{"compound": "PtNiGe2 (platinum nickel germanide)", "space_group": "No. 11", "system": "+0.75% biaxial strain in the (001) plane", "method": "PBEsol", "maximum distance from Pt to its first-shell neighbors [Å]": 2.945, "strain component in the direction normal to (001) [%]": -0.859}
{"compound": "ordered Ge1.5Si1.5N4", "space_group": "No. 146", "method": "LDA", "CBM effective mass [m₀]": 0.37}
{"compound": "Fe3Mn6GeSi2", "space_group": "P-3m1", "system": "-2.25% biaxial strain in the (0001) plane", "method": "PBEsol", "magnetic moment per atom [μB per atom]": 0.53}
{"compound": "Nd2TiAlO6 (neodymium titanium aluminum oxide)", "space_group": "No. 123", "method": "MACE-MPA-0 (machine-learned potential)", "remark": "not the ground state", "V/N [A^3/atom]": 11.5}
{"compound": "Ta3Se4 (tantalum selenide)", "space_group": "No. 12", "method": "PET-OMat-S (machine-learned potential)", "lowest q = 0 optical phonon frequency ν_opt (minus sign if imaginary) [1/cm]": 87.09}
{"compound": "silica", "space_group": "No. 46", "system": "+1.5% biaxial strain in the (001) plane", "experimental value": "unstrained SiO2 (P3121): volume = 12.58 Å³/atom (diffraction)", "method": "PET-OMat-S (machine-learned potential)", "V/N [A^3/atom]": 19.0}
{"compound": "LiZnAs", "space_group": "F-43m", "system": "on the lattice of LiZnP", "method": "PBE", "hole effective mass (harmonic mean over directions) [m₀]": 0.152, "Voigt–Reuss–Hill shear modulus [GPa]": 49.52, "Young's modulus (Voigt–Reuss–Hill average) [GPa]": 124.8, "second-order elastic constant C11 [GPa]": 138.7, "second-order elastic constant C12 [GPa]": 60.78}
{"compound": "ReFeAs", "space_group": "P-62m", "system": "at 7.5 GPa", "method": "PBEsol", "magnetic moment per atom [μB per atom]": 0.08}
{"compound": "Cs2ScInI6 (cesium scandium indium iodide)", "space_group": "No. 225", "method": "HSE06", "computed bandgap [eV]": 2.88}
{"compound": "BaPbO3", "space_group": "Imma", "system": "-1.5% uniaxial strain along [100], other dimensions held", "method": "PET-OMat-S+D3(BJ) (machine-learned potential)", "E(ε) − E(0) [meV/atom]": 2.107, "uniaxial stress σ (positive in tension) [GPa]": -2.840}
{"compound": "Ga3P2N", "space_group": "No. 36", "system": "+2.4% uniaxial strain along [001], other dimensions held", "method": "PBEsol", "CBM effective mass [m₀]": 0.12}
{"compound": "HgBe5Te6 (mercury beryllium telluride)", "space_group": "No. 8", "method": "SCAN", "CBM effective mass [m₀]": 0.32}
{"compound": "ordered InGa0.5Al0.5O3", "space_group": "No. 146", "system": "+0.5% biaxial strain in the (11-20) plane", "method": "PBEsol", "a [Å]": 5.250, "unit cell dimension c [Å]": 13.83, "mass per unit volume [g/cm3]": 6.403, "⟨d_NN⟩ [Å]": 1.978, "minimum distance from Al to its nearest neighbors [Å]": 1.928, "maximum distance from Al to its first-shell neighbors [Å]": 1.974}
{"compound": "Ti-Mo-Co-Al compound TiMoCo2Al4", "space_group": "No. 25", "method": "PBE", "magnetic moment per atom [μB per atom]": 0.23}
{"compound": "MoSSe", "system": "2D sheet, +1% biaxial strain in its plane", "method": "PBEsol", "remark": "doubtful", "electron affinity [eV]": 3.76}
{"compound": "Ti10Co3Sb3 (titanium cobalt antimonide)", "space_group": "No. 189", "method": "PBE", "a [Å]": 7.729, "unit cell dimension c [Å]": 5.119}
{"compound": "SnPtS4 (tin platinum sulfide)", "space_group": "No. 164", "system": "-1% biaxial strain in the (0001) plane", "method": "LDA", "CBM effective mass [m₀]": 0.38}
{"compound": "YInN2 (yttrium indium nitride)", "space_group": "No. 129", "system": "+1.5% biaxial strain in the (001) plane, other dimensions held", "method": "HSE06@PBE", "computed bandgap [eV]": 1.57}
{"compound": "Cr3Co3Ge2 (chromium cobalt germanide)", "space_group": "No. 187", "method": "MACE-MPA-0 (machine-learned potential)", "lowest q = 0 optical phonon frequency ν_opt (minus sign if imaginary) [1/cm]": 76.24}
{"compound": "Li2BiSbS4", "space_group": "Pmma", "system": "at 1 GPa", "method": "r2SCAN", "maximum distance from S to its first-shell neighbors [Å]": 2.839, "volumetric strain [%]": -1.580}
{"compound": "Mo2SSe2Te", "space_group": "P3m1", "method": "WC", "hole effective mass (harmonic mean over directions) [m₀]": 0.920}
{"compound": "Zn2PBr", "system": "2D sheet, -0.75% uniaxial strain along a shortest lattice vector", "method": "PBEsol+D3", "computed bandgap [eV]": 0.52}
{"compound": "HfTa3C2N2", "space_group": "No. 156", "method": "SevenNet-l3i5 (machine-learned potential)", "second-order elastic constant C44 [GPa]": 70.09}
{"compound": "K4SbTaO6", "space_group": "P3", "system": "-4.5% uniaxial strain along [0001]", "method": "HSE06@PBE", "computed minimum direct band gap [eV]": 4.495}
{"compound": "PbGe9 (lead germanide)", "space_group": "No. 44", "system": "-4.5% uniaxial strain along [100]", "method": "GFN1-xTB (tight binding)", "N(E) within ~0.2 eV of E_F [states/eV per atom]": 0.090, "E(ε) − E(0) [meV/atom]": 13.20, "uniaxial stress σ (positive in tension) [GPa]": -3.615}
{"compound": "Ru-Ir-Co compound RuIrCo", "space_group": "No. 156", "system": "at 12 GPa", "method": "revPBE", "magnetic moment per atom [μB per atom]": 0.00}
{"compound": "Bi2Ga2Al2S9", "space_group": "Pbam", "method": "PBE", "CBM effective mass [m₀]": 0.21}
{"compound": "Mn3Co3Pt2", "space_group": "P4mm", "method": "PBE", "remark": "not the ground state", "spin polarisation near the Fermi level [%]": -35.83, "maximum site-projected spin moment [Bohr magnetons]": 3.476}
{"compound": "PbFCl-type calcium hydride bromide", "method": "revPBE+D3(BJ)", "remark": "doubtful: it relaxed to a cell whose proportions differ from the given one's by over 8%", "computed bandgap [eV]": 3.81}
{"compound": "MnBN2", "space_group": "No. 164", "system": "at 8 GPa", "method": "rev-vdW-DF2", "V/N [A^3/atom]": 8.7}
{"compound": "TiHfNbN3 (titanium hafnium niobium nitride)", "space_group": "No. 156", "method": "r2SCAN", "V/N [A^3/atom]": 10.6}
{"compound": "2H-tungsten diselenide", "experimental value": "band gap = 1.23 eV", "method": "HSE06", "computed bandgap [eV]": 1.31}